DFT results

[PBE] RbYCr₂O₆ (space group P4/mmm, tetragonal), uniaxial strain ε = -2.4% along [100]: volume per atom = 11 Å^3/atom
[PBEsol] TaNbMo2Ni12 (space group Pmm2): electronic DOS in a window of about ±0.4 eV centered on the Fermi energy = 0.688 states/eV per atom
[vdW-DF-cx] ordered Ti₀.₅Zr₀.₅BiBr, two-dimensional crystal: magnetic moment per atom = 0.1 μ_B/atom
[HSE06] CuGaCl₄ (space group Cmmm, orthorhombic), P = 4 GPa: calculated energy gap = 1.7 eV
[PBE] Mn₃Ni₃BiP₂ (space group P6̄, hexagonal): formation energy = -0.2 eV atom⁻¹
[PBE] W4Cu3 (space group Fmm2): volume per atom = 15 Å^3/atom
[CHGNet 0.3.0 (machine-learned potential)] MoCrSi₂ (space group P2₁, monoclinic), biaxially strained by -1.6% in the (100) plane: volume per atom = 13 Å^3/atom
[PBE] CsLi3S2 (space group P-3m1), +2% biaxial strain in the (0001) plane, other dimensions held: electron effective mass = 0.45 m₀
[PBEsol] WRuSi (space group F-43m): crystallographic density D_x = 10.82 g cm⁻³, mean nearest-neighbour (NN) spacing = 2.499 angstrom, unit-cell parameter a = 5.771 angstrom, average of the 4 shortest interatomic distances from the W site = 2.499 angstrom
[WC] Co (cobalt) (space group Fm3̄m, cubic): electronic DOS in a window of about ±0.2 eV centered on the Fermi energy = 1.191 states/eV per atom, average Fermi velocity = 3.674 10⁵ m/s, spin polarization near the Fermi level = -73.52 %, largest local magnetic moment (spin contribution) = 1.678 μB [experiment: Co (cubic close-packed (fcc), nanocrystalline, Fm-3m): ordered moment = 1.8 μB (film, 21.6 nm, for Co, 300 K, SQUID magnetometry)]
[r2SCAN+D3(BJ)] AuInF4 (space group Cmmm): formation energy = -1.9 eV atom⁻¹
[PW91] Pt₂CuIn (space group P4/mmm, tetragonal), uniaxial [100] strain of +2%, laterally clamped: electronic DOS in a window of about ±0.2 eV centered on the Fermi energy = 0.274 states/eV per atom